Calculated properties

MgSnO3 in R-3c
functional: HSE06
theoretical Eg: 3.86 eV
expt.: MgSnO3 (phase not stated): optical gap 3.38 eV (film, direct allowed, spray-deposited from 1:1 Mg:Sn solution, annealed at 500 C, Tauc plot)

Li4 Sb2 Sr1 in R-3m
functional: HSE06
theoretical Eg: 1.15 eV

PtSBr2 in P21/m, +1% biaxial strain in the (100) plane
functional: LDA
theoretical Eg: 0.95 eV

Te1 Zn1, -1.5% (001) biaxial strain
functional: HSE06
theoretical Eg: 2.28 eV
expt.: unstrained Te1 Zn1 (F-43m): band gap 2.39 eV (2 K)

wolframite-type MgMoO4 in P2/c, at 2 GPa
functional: SCAN+rVV10
theoretical Eg: 2.88 eV
expt.: MgMoO4 (C2/m) at ambient pressure: band gap 4.97 eV (single crystal, optical absorption edge)

Ag1 C1 N1 O1 in P21/m, +2% (001) biaxial strain
functional: HISS
theoretical Eg: 5.14 eV

Al3 In1 P4 in P3m1, strained +2.25% in shear between [0001] and [1-100]
functional: HSE06
theoretical Eg: 2.17 eV

Hg2 Mg1 Mn1 Te4 in P-4m2
functional: WC
remark: not the ground state
theoretical Eg: 0.00 eV

As5 B1 Ga4 in I-4m2
functional: HSE06
theoretical Eg: 1.21 eV

ReB2-type RuB2 in P63/mmc
functional: mBEEF
theoretical Eg: 0.00 eV
expt.: RuB2 (orthorhombic layered, puckered boron honeycomb, Pmmn): band gap 0 eV (metallic, no gap)

In1 Pt2 Zn1 in Pmm2, in the MgPt2In lattice
functional: HISS
theoretical Eg: 0.00 eV

Lu1 O4 Y1 in Cm
functional: r2SCAN
theoretical Eg: 4.26 eV

As1 Ga1 O3 in R3m
functional: r2SCAN
theoretical Eg: 3.41 eV

Ag1 Al2 Na1 S4 in I-4, -1% (001) biaxial strain
functional: r2SCAN+D3(BJ)
theoretical Eg: 3.02 eV

Al6 Ba2 Cu1 Pd1 in R-3m
functional: HSE06
theoretical Eg: 0.00 eV

τ-MnAl, uniaxial [100] strain of -1%
functional: PBEsol
theoretical Eg: 0.00 eV